Task: estimate the r2SCAN result for BaO2 [P63/mmc].
Answer: net spin moment 0.00 μB per atom

Task: estimate the r2SCAN result for hexagonal TiPdP [P-62m].
Answer: shear elastic modulus 79 GPa and Young's modulus 207 GPa

Task: estimate the r²SCAN+rVV10 result for Tl2ZnSnSe4 [I-42m].
Answer: average volume per atom 26.8 Å3/atom

Q: What does r²SCAN+rVV10 give for monoclinic Cs3Zr2Cl9 [C2/m] (spin polarization neglected)?
A: The density ρ is 3.61 g/cm3 and the atomization energy per atom is 4.18 eV/atom.

Task: estimate the r2SCAN result for tetragonal Fe5Co4Ga [P4/mmm].
Answer: average volume per atom 11.7 Å3/atom

Task: estimate the HSE06 result for BaAg2PbS3 [P21/m].
Answer: calculated band gap 2.04 eV

Task: estimate the r²SCAN+rVV10 result for trigonal Hg2O [P3112].
Answer: average volume per atom 19.2 Å3/atom

Q: What does r2SCAN give for monoclinic TaI3Br [C2/m]?
A: The r2SCAN-calculated ε_inf is 6.19.

Q: What does r2SCAN give for hexagonal V2SiB2 [P-6m2]?
A: The formation energy is -0.67 eV/atom.

Q: What does r²SCAN+rVV10 give for monoclinic HgSc2Se4 [P2/m]?
A: The formation energy is -1.39 eV/atom.

Q: What does PBE give for orthorhombic ScNiB2 [Pnma]?
A: The formation energy is -0.61 eV/atom.

Task: estimate the r²SCAN+D4 result for triclinic Hg3Al2Cl8 [P-1].
Answer: average volume per atom 29.5 Å3/atom
When Hg3Al2Cl8 (P21/c) is measured, the volume is 28.89 Å³/atom (diffraction).

Q: What does r²SCAN+rVV10 give for monoclinic YAc3Te6 [P21/m]?
A: The density ρ is 7.18 g/cm3, the signed distance to the hull of all other phases (positive above) is 5 meV atom⁻¹ and the atomization energy per atom is 4.95 eV/atom.

Q: What does r²SCAN+rVV10 give for monoclinic Hf2(CN2)N2 [C2/m]?
A: The average volume per atom is 14.6 Å3/atom.

Q: What does HSE06 give for La2MgS4 [Pnma]?
A: The formation energy is -2.14 eV/atom.

Q: What does r2SCAN give for trigonal ScPt2Sn2 [P-3m1]?
A: The formation energy is -0.78 eV/atom.

Task: estimate the r2SCAN result for orthorhombic CeCo5P3 [Cmcm].
Answer: max. atomic moment 0.83 μ_B, saturation magnetic polarisation Js 0.08 T and magnitude of the spin polarization at the Fermi level 4 %

Q: What does r2SCAN give for BaMgMnN2 [P4/nmm]?
A: The max. atomic moment is 3.37 μ_B, the saturation magnetic polarisation Js is 0.00 T and the E(lowest non-FM order) − E(FM) is -902 meV per magnetic atom.

Task: estimate the r²SCAN+rVV10 result for monoclinic NiCoO(PO4) [C2/c].
Answer: largest altermagnetic band splitting 0.45 eV, average altermagnetic spin splitting 0.069 eV and energy by which the lowest altermagnetic ordering is favored over its best non-AM competitor 0.0 meV per magnetic atom

Q: What does PBEsol give for hexagonal Ti2VCo3 [P63/mmc]?
A: The average volume per atom is 12.3 Å3/atom.

Q: What does r2SCAN give for PaVB4 [Cmmm]?
A: The calculated band gap is 0.00 eV.

Q: What does r2SCAN give for Co2HfSi [P63/mmc]?
A: The net spin moment is 0.00 μB per atom.

Q: What does r²SCANh give for rutile SnO2 [P42/mnm]?
A: The net spin moment is 0.00 μB per atom.

Q: What does PBE give for β-Ag3VO4?
A: The density ρ is 5.78 g/cm3, the signed distance to the hull of all other phases (positive above) is 37 meV atom⁻¹ and the atomization energy per atom is 4.26 eV/atom.